DFT results

Fe2 Ge1 (1 1 0) (I4/mmm, #139), t_film = 10.8 Å by r2SCAN meta-GGA -> E_vac − EF 4.52 eV
Cr1 I1 Se1 (P21/m, #11) by DFT-LDA (remark: doubtful: it includes the strain energy of another functional's geometry) -> E_form -0.56 eV atom⁻¹
Al2 As1 In1 P2 (P63mc, #186) by HSE06 hybrid DFT -> calculated bandgap energy 1.54 eV
Au3 In1 Zr4 (P4/mmm, #123), neutral In-on-Zr antisite defect, pure-element reservoirs, 32-atom supercell by r2SCAN meta-GGA -> defect formation enthalpy ΔHf 0.30 eV
B2 VRu, In incorporated on the vanadium sublattice, 25% In substitution by r2SCAN+SOC -> density of electronic states g(E) within roughly 0.4 eV on either side of the Fermi level 0.709 states/eV per atom, net spin magnetic moment per cell 1.827 μ_B, maximum local spin moment 0.891 μ_B, largest absolute orbital contribution to an atom's magnetic moment 0.014 μ_B
Br9 Cs1 Hf2 (P2/c, #13), Se incorporated on the Br sublattice (site 2 of 5), site fraction 1/36 by SOGGA (remark: doubtful: it includes the strain energy of another functional's geometry) -> energy of substitution 2.57 eV
ZrRhCuSi2 (I-4m2), (100) surface, 3.7 Å film by r2SCAN+SOC -> density of electronic states g(E) within roughly 0.2 eV on either side of the Fermi level 0.608 states/eV per atom
La5 Pt1 Zn4 (1 1 0) (P4/mmm, #123), t_film = 10.5 Å by HSE06 hybrid DFT -> E_vac − EF 2.88 eV
Al1 La4 Sn3 (Pmm2, #25), neutral La vacancy (next to 7 Sn), pure-element reservoirs, 32-atom supercell by r2SCAN meta-GGA -> defect formation enthalpy ΔHf 2.85 eV
B1 Ir1 N1 Sr1 (P4/nmm, #129), O incorporated on the N sublattice, site fraction 1/8 by mBEEF -> density of electronic states g(E) within roughly 0.4 eV on either side of the Fermi level 0.344 states/eV per atom
body-centered tetragonal gallium (1 1 0), t_film = 14.0 Å by HSE06 hybrid DFT (remark: doubtful: it includes the strain energy of another functional's geometry) -> γ_surf 0.54 J/m^2 [experiment: Ga (Cmce): mean surface energy 0.77 J/m² (293 K)]
Br6 Mn1 Na2 Pb1 (R3, #146), neutral Br vacancy (site 1 of 2), pure-element reservoirs, 30-atom supercell by r2SCAN+rVV10 (remark: doubtful: it includes the strain energy of another functional's geometry) -> defect formation enthalpy ΔHf 3.72 eV
germanium dioxide (Pna21, #33) by MACE-MPA-0 (machine-learned potential) -> V/N 16.7 Å3/atom [experiment: GeO2 (P42/mnm): volume 9.22 Å³/atom (diffraction)]
Cd3 Se5 Te1 Zn3 (Cm, #8) by HSE06 hybrid DFT -> calculated bandgap energy 1.67 eV
rock-salt indium arsenide (1 1 0) (Fm-3m, #225), t_film = 16.0 Å by r2SCAN meta-GGA -> γ_surf 0.60 J/m^2 [experiment: InAs (F-43m): surface energy 0.43 J/m² (single crystal, (110) face, indentation)]
Bi2 In3 Sr2 (1 0 0) (C2/m, #12), t_film = 5.6 Å by DFT-LDA -> density of electronic states g(E) within roughly 0.2 eV on either side of the Fermi level 0.327 states/eV per atom